Simulation summary

ordered Si0.5Ge0.5 [R-3m, no. 166] | PBEsol (remark: without LO-TO splitting) | highest phonon wavenumber at q = 0 (without LO–TO splitting): 467 cm⁻¹ [measured: Si0.5Ge0.5 (diamond-type random alloy, Fd-3m): highest zone-centre phonon = 490 cm⁻¹ (film, 300 K, Raman scattering)]
Ru3IrO8 [P2/m, no. 10] | MACE-MPA-0 (machine-learned potential) (remark: without LO-TO splitting) | highest phonon wavenumber at q = 0 (without LO–TO splitting): 605 cm⁻¹
ordered In0.25Ga0.75Te [P3m1, no. 156] | SevenNet-l3i5+D3(BJ) (machine-learned potential) (remark: without LO-TO splitting) | highest phonon wavenumber at q = 0 (without LO–TO splitting): 255 cm⁻¹
CaCo2ZrO6 [R32, no. 155] | MACE-MPA-0 (machine-learned potential) (remark: without LO-TO splitting) | highest phonon wavenumber at q = 0 (without LO–TO splitting): 505 cm⁻¹
B20 cobalt monogermanide, at 20 GPa | RPBE (remark: without LO-TO splitting) | highest phonon wavenumber at q = 0 (without LO–TO splitting): 327 cm⁻¹
Zn2HgS2Se [Cm, no. 8] | MACE-MPA-0 (machine-learned potential) (remark: without LO-TO splitting) | highest phonon wavenumber at q = 0 (without LO–TO splitting): 290 cm⁻¹
MoWO5 [I4mm] | PET-OMat-S (machine-learned potential) (remark: without LO-TO splitting) | highest phonon wavenumber at q = 0 (without LO–TO splitting): 926 cm⁻¹
HfZrV2O8 [C222, no. 21] | PET-OMat-S (machine-learned potential) (remark: without LO-TO splitting) | highest phonon wavenumber at q = 0 (without LO–TO splitting): 807 cm⁻¹
LaYTi2O6 [P4/mmm, no. 123] | MACE-MPA-0 (machine-learned potential) (remark: without LO-TO splitting) | highest phonon wavenumber at q = 0 (without LO–TO splitting): 638 cm⁻¹
ordered Si0.5Ge0.25Sn0.25 [P-4m2, no. 115], +1% biaxial strain in the (110) plane | PET-MAD-S 1.6 (machine-learned potential) (remark: without LO-TO splitting) | highest phonon wavenumber at q = 0 (without LO–TO splitting): 375 cm⁻¹
ordered Mg0.5Zn0.5O [P3m1, no. 156] | MACE-MPA-0 (machine-learned potential) (remark: without LO-TO splitting) | highest phonon wavenumber at q = 0 (without LO–TO splitting): 507 cm⁻¹
Sc2BN3 [P-3m1, no. 164] | MACE-MPA-0 (machine-learned potential) (remark: without LO-TO splitting) | highest phonon wavenumber at q = 0 (without LO–TO splitting): 680 cm⁻¹